DFT results

When SnCdSeTe (space group R3m) is calculated with DFT (LDA) (remark: doubtful), the mean density of states in a window of roughly ±0.2 eV centred on E_F is 0.221 states/eV per atom.
When ThPdSn (space group F4̄3m) is calculated with DFT-r2SCAN, the hole eff. mass (directional harmonic avg.) is 0.267 mₑ.
When HfW₂VO₈ (space group P4̄m2) is calculated with DFT-r2SCAN, the calculated density is 8.352 g/cc, the average nearest-neighbor distance is 1.971 angstrom, the unit cell dimension a is 3.934 angstrom, the c-axis length is 9.314 angstrom and the average W-site bond length (6 nearest neighbors) is 1.996 angstrom.
When HfZrSnO₆ (space group P3m1) is calculated with MACE-MPA-0 (machine-learned potential), the bulk elastic modulus is 242 GPa.
We ran MACE-MPA-0 (machine-learned potential) on a 2D slab of WMoSe₄ (uniaxial strain of +1.5% in the sheet plane, transverse to the shortest primitive vector) and found that its lowest Γ-point phonon frequency excluding acoustic modes (imaginary reported as negative) is 99.86 cm⁻¹.
When CoNi (space group P4/nmm) is calculated with PET-OMat-S (machine-learned potential), the heat of formation is 0.0 eV atom⁻¹.
When Cu₂Ru₂AsSb (space group P4mm) is calculated with PET-OMat-S (machine-learned potential) (remark: without LO-TO splitting), the highest phonon wavenumber at q = 0 (without LO–TO splitting) is 242 cm⁻¹.
When CdV₂O₆ (space group C2/m) is calculated with DFT-PBEsol, the calculated density is 4.111 g/cc, the average nearest-neighbor distance is 1.767 angstrom, the unit cell dimension a is 10.06 angstrom, the b is 3.578 angstrom, the c-axis length is 7.116 angstrom and the angle β between the conventional lattice vectors a and c is 101.8 °. Experiment gives it a density of 4280 kg/m³ and a = 9.37, c = 6.955 Å (powder X-ray diffraction, on the paper's own axes).
We ran DFT-PBE on W₇CrN₈ (space group P3m1) and found that its mean density of states in a window of roughly ±0.4 eV centred on E_F is 0.416 states/eV per atom.
We ran GFN1-xTB (tight binding) on Al3PAs2 (space group I-4m2) (remark: without LO-TO splitting) and found that its highest phonon wavenumber at q = 0 (without LO–TO splitting) is 401 cm⁻¹.
When 2H epsilon-GaSe is calculated with PBE+D3(BJ), the electron band mass is 0.11 mₑ. As measured, GaSe (hexagonal, P63/mmc) has an electron mass of 1.6 m_e (along c).
When Co₈Si₃Ge (space group Pm) (-2% axial strain in the [010] direction) is calculated with DFT-PBEsol (remark: doubtful: the average over energy may be far from the value at the Fermi level itself, and can even change the other way), the mean density of states in a window of roughly ±0.4 eV centred on E_F is 0.999 states/eV per atom.
We ran DFT (LDA) on a 2D slab of MoTe₂ (biaxial in-plane strain ε = +4%) and found that its lowest Γ-point phonon frequency excluding acoustic modes (imaginary reported as negative) is 117.2 cm⁻¹.
When Li₆PBi (space group P6̄m2) (biaxially strained by +1.5% in the (0001) plane) is calculated with DFT-PBEsol, the E_strain is 2.334 meV atom⁻¹ and the direction-averaged in-plane stress σ_ip (positive for tension) is 1.363 GPa.
We ran r²SCAN+D3(BJ) on SnCdO₂ (space group Pm) (at p = 16 GPa) and found that its calculated density is 8.428 g/cc, its average nearest-neighbor distance is 2.114 angstrom and its average Cd-site bond length (4 nearest neighbors) is 2.316 angstrom.
We ran MS2 on AgI (space group Pm3̄m) (remark: doubtful: the cell is unstable against strain in DFT) and found that its C11 is 81.52 GPa, its C12 is 18.93 GPa and its C44 is -21.02 GPa.
We ran DFT-r2SCAN on a 2D slab of ScTeCl (uniaxial strain of +3.6% in the sheet plane, transverse to the shortest primitive vector) and found that its E_strain is 1.154 meV atom⁻¹ and its in-plane uniaxial stress (+ tensile, − compressive) is 0.227 N/m.
When Li₃Ag (space group Fm3̄m) is calculated with DFT-PBEsol, the lowest Γ-point phonon frequency excluding acoustic modes (imaginary reported as negative) is 172.8 cm⁻¹.
When YPb3 (space group Pm-3m) is calculated with DFT-PBEsol (remark: doubtful), the mean density of states in a window of roughly ±0.2 eV centred on E_F is 0.538 states/eV per atom and the Fermi-surface average of v_F is 6.070 10⁵ m/s.
When ScY₂InO₆ (space group R3) is calculated with rSCAN, the computed VBM–CBM gap is 4.5 eV.
We ran DFT-PBEsol on NaYBi₆ (space group P4/mmm) (at p = 6 GPa) and found that its unit cell dimension a is 4.670 angstrom, its c-axis length is 9.713 angstrom, its calculated density is 10.70 g/cc, its average nearest-neighbor distance is 3.303 angstrom, its smallest first-neighbour distance of yttrium is 3.303 angstrom and its longest center-to-vertex distance in the Y coordination polyhedron is 3.375 angstrom.
We ran DFT-HSE06 on a 2D slab of VTe₂ and found that its magnetic moment per atom is 0.4 μB/atom.
We ran DFT (LDA) on PbCdSe₂ (space group R3m) and found that its hole eff. mass (directional harmonic avg.) is 0.684 mₑ.
When Cd4SeS3 (space group P4/mmm) is calculated with LDA (VWN), the computed VBM–CBM gap is 0.0 eV.
When LiPSe₂ (space group P4/mmm) is calculated with WC, the bulk elastic modulus is 70 GPa.
When ZnGeN₂ (space group P6̄m2) (at p = 3 GPa) is calculated with PBE+D3(BJ), the unit cell dimension a is 3.236 angstrom, the c-axis length is 5.485 angstrom, the calculated density is 5.542 g/cc, the average nearest-neighbor distance is 1.868 angstrom, the smallest first-neighbour distance of nitrogen is 1.868 angstrom and the longest center-to-vertex distance in the N coordination polyhedron is 1.868 angstrom.
When HfGa (space group P6̄m2) is calculated with DFT-PBEsol, the mean density of states in a window of roughly ±0.2 eV centred on E_F is 1.046 states/eV per atom and the Fermi-surface average of v_F is 3.988 10⁵ m/s.
When Cd2ZnS3 (space group Imm2) (at 1.5 GPa) is calculated with Stillinger-Weber (force field), the V/N is 23 Å³ per atom.
When ZrTi₂TaVN₅ (space group Imm2) (-4.5% axial strain in the [001] direction) is calculated with DFT-r2SCAN, the magnetic moment per atom is 0.2 μB/atom.
When KTlCl₂ (space group P3̄m1) is calculated with DFT-r2SCAN, the V/N is 32 Å³ per atom.
We ran rigid-ion Morse (force field) on Ba₃SnTi₂O₉ (space group Amm2) (remark: doubtful) and found that its Hill shear modulus is 90.63 GPa, its aggregate Young's modulus Y (VRH) is 228.5 GPa, its isotropic Poisson ratio (VRH) is 0.261, its speed of sound (longitudinal, polycrystalline) is 6.593 km/s, its v_t (polycrystal) is 3.751 km/s and its θ_D from elastic constants is 524.7 K.
When sulvanite Cu₃NbTe₄ (space group P4̄3m) is calculated with DFT-PBEsol, the V/N is 25 Å³ per atom.